Calculated properties

Ho2Sc3Se6 (C2/m) by r2SCAN → coherence length without defects in r2SCAN 2006 nm, London penetration depth without defects in r2SCAN 58 nm, product of λ and the phonons' mean square energy in r2SCAN 137 meV², logarithmic mean energy of the phonons that couple in r2SCAN 16.0 meV
Pt4Cu5Al (P-1, triclinic) by r2SCAN → root-mean-square Fermi velocity 6.95 10⁵ m/s, plasma frequency along a 6.06 eV, plasma frequency along b 5.90 eV, plasma frequency along c 5.30 eV
CdZnGe2P4 (I-4, tetragonal), gap: G0W0, wavelength: 589, thickness: 500 by r2SCAN+rVV10 → calculated Kane energy of the transition across the least direct gap 3.44 eV
CdIn2Se4 (I-42m, tetragonal) by r2SCAN+rVV10 → density 5.50 g/cm³, energy above competing phases -23 meV/atom, cohesive energy 3.20 eV/atom; vs measured: CdIn2Se4 (P-42m): density = 5.54 g/cm³ (direct experimental density, not x-ray)
Mg2GaAsN4 (Pmn21) by G₀W₀@r2SCAN (with r2SCAN's spin-orbit coupling added) → calculated least direct gap by G0W0 with spin-orbit coupling 4.01 eV, calculated excess of the least direct gap over the band gap by G0W0 with spin-orbit coupling 0.02 eV
LiYF4 (I4_1/a, tetragonal), temperature: 300, grain: 20, mass of: Li, mass: 1.0 by Boltzmann equation in r2SCAN, with Li's mass set to 1 → share of the lattice thermal conductivity that is tunnelling between modes at 300 K by the Boltzmann equation in r2SCAN, with one element's mass changed 5.23 %, share of the heat-carrying phonons' scattering that is by four-phonon collisions at 300 K by the Boltzmann equation in r2SCAN, with one element's mass changed 6.7 %, free path beyond which half of the heat is carried at 300 K by the Boltzmann equation in r2SCAN, with one element's mass changed 43.4 nm, lattice thermal conductivity along a at 300 K by the Boltzmann equation in r2SCAN, with one element's mass changed 5.93 W/(m K), lattice thermal conductivity along b at 300 K by the Boltzmann equation in r2SCAN, with one element's mass changed 5.93 W/(m K), lattice thermal conductivity along c at 300 K by the Boltzmann equation in r2SCAN, with one element's mass changed 7.45 W/(m K)
AgHgSF (Pmma, orthorhombic) by an optimally tuned hybrid (PBE-based) → tuned share of exact exchange at short range 26.4 %, spread of the Wannier function that it's tuned on 2.02 Å²
Mn5(AsO4)3Cl (P63/m), temperature: 300, mass of: Cl, mass: 195.0 by Boltzmann equation in r2SCAN+U, with Cl's mass set to 195 (remark: without scattering by spins) → lattice thermal conductivity along b at 300 K by the Boltzmann equation in r2SCAN+U, with one element's mass changed 1.58 W/(m K), lattice thermal conductivity along c at 300 K by the Boltzmann equation in r2SCAN+U, with one element's mass changed 3.66 W/(m K)
Pd2Ag2Al (I4/mmm, tetragonal) by r2SCAN → root-mean-square Fermi velocity 10.88 10⁵ m/s, plasma frequency along a 6.22 eV, plasma frequency along b 6.22 eV, plasma frequency along c 7.58 eV
GeAs2 (Pbam, orthorhombic) by Boltzmann equation in r2SCAN+D4 → share of the lattice thermal conductivity that is tunnelling between modes at 300 K by the Boltzmann equation in r2SCAN 0.00 %, mean lattice thermal conductivity at 300 K by the Boltzmann equation in r2SCAN 12.02 W/(m K), mean width of the phonons, as a share of their frequency, in r2SCAN with dispersion forces at 300 K 0.5 %, lattice thermal conductivity in its worst direction at 300 K by the Boltzmann equation in r2SCAN 1.43 W/(m K), ratio of the lattice thermal conductivity in r2SCAN with dispersion forces at 300 K in the best direction to that in the worst 21.0
PrZnSn (Pnma, orthorhombic) by Meep, on r2SCAN → contrast of the mask's dense lines 92.1 %, mask's difference in best focus between two pitches 14.4 nm
ZnBeTe2 (I-42d, tetragonal), temperature: 300, grain: 20 by Boltzmann equation in r2SCAN+rVV10 → mean lattice thermal conductivity at 300 K by the Boltzmann equation in r2SCAN 16.75 W/(m K), lattice thermal conductivity in its worst direction at 300 K by the Boltzmann equation in r2SCAN 15.88 W/(m K), ratio of the best direction's lattice thermal conductivity to the worst's at 300 K by the Boltzmann equation in r2SCAN 1.08, mean width of the phonons, as a share of their frequency, at 300 K by the Boltzmann equation in r2SCAN 0.51 %, share of the lattice thermal conductivity that is tunnelling between modes at 300 K by the Boltzmann equation in r2SCAN 0.86 %, mean lattice thermal conductivity in r2SCAN with dispersion forces at 300 K in grains of 20 nm 2.98 W/(m K)
VSe (P6_3/mmc, hexagonal) by r2SCAN → volume 18.4 Å³/atom; vs measured: volume = 16.59 Å³/atom (diffraction)
1T-ZrS2 by r2SCAN → formation energy -1.80 eV/atom; vs measured: formation enthalpy = -135.3 kcal/mol, or -1.956 eV/atom (298 K)
Y2PdSb2 (P6_3mc, hexagonal) by r2SCAN → density 6.85 g/cm³, energy above competing phases 48 meV/atom, cohesive energy 4.74 eV/atom, states at Fermi level 0.08 per eV per atom
CuIn2PSe2 (I-4m2), temperature: 300 by Boltzmann equation in PET-MAD, on a structure that the potential relaxed and DFT didn't → share of the lattice thermal conductivity that is tunnelling between modes at 300 K by the Boltzmann equation in a learned potential 0.88 %, share of the heat-carrying phonons' scattering that is by four-phonon collisions at 300 K by the Boltzmann equation in a learned potential 22.0 %, free path beyond which half of the heat is carried at 300 K by the Boltzmann equation in a learned potential 330.4 nm, lattice thermal conductivity along a at 300 K by the Boltzmann equation in a learned potential 10.20 W/(m K), lattice thermal conductivity along b at 300 K by the Boltzmann equation in a learned potential 10.20 W/(m K), lattice thermal conductivity along c at 300 K by the Boltzmann equation in a learned potential 7.93 W/(m K)
kesterite Ag2ZnGeS4 by HSEsol → static dielectric constant 8.4
BaV4O9 (P2/c, monoclinic) by Boltzmann equation in r2SCAN+U (remark: without scattering by spins) → ratio of the best direction's lattice thermal conductivity to the worst's at 300 K by the Boltzmann equation in r2SCAN+U 2.40, lattice thermal conductivity in its worst direction at 300 K by the Boltzmann equation in r2SCAN+U 1.86 W/(m K), mean lattice thermal conductivity at 300 K by the Boltzmann equation in r2SCAN+U 3.58 W/(m K)
ErAgO2 (R-3m, rhombohedral) by r2SCAN, from the elastic constants → longitudinal sound speed of a polycrystal 4.57 km/s, shear sound speed of a polycrystal 2.02 km/s, Debye temperature from the elastic constants 252 K
InSb3Se6 (P2_1/m, monoclinic) by Boltzmann equation in r2SCAN+rVV10 → share of the lattice thermal conductivity that is tunnelling between modes at 300 K by the Boltzmann equation in r2SCAN 17.12 %, mean width of the phonons, as a share of their frequency, at 300 K by the Boltzmann equation in r2SCAN 4.15 %, mean lattice thermal conductivity at 300 K by the Boltzmann equation in r2SCAN 1.05 W/(m K)
Ba2Rh2Sn (C2/c, monoclinic), (20-1) surface by r2SCAN+rVV10 → work function 2.74 eV
BiAl(BO3)2 (C2) by r2SCAN → electronic permittivity 2.97, lowest optical vibration at Γ 114 cm⁻¹, highest vibration at Γ, with the longitudinal shift 1492 cm⁻¹
chalcopyrite MgSnP2, (102) surface by r2SCAN+rVV10 → surface energy 0.93 J/m2
SrCa(O2)2 (C2, monoclinic) by AMSET without the carriers' screening of phonons (r2SCAN's bands fitted to HSE06's, with spin-orbit coupling) → mobility of holes at 600 K by AMSET 1 cm²/(V s), peak power factor with holes at 600 K by AMSET 1.3 μW/(cm K²), Seebeck coefficient with 10¹⁹ holes per cm³ at 600 K by AMSET 478 μV/K, peak figure of merit with holes at 600 K for an assumed lattice 0.07, mobility of holes at 600 K by AMSET along the second-best axis 0.0 cm²/(V s), rate at which polar phonons scatter holes in the pure crystal at 600 K 770.8 per ps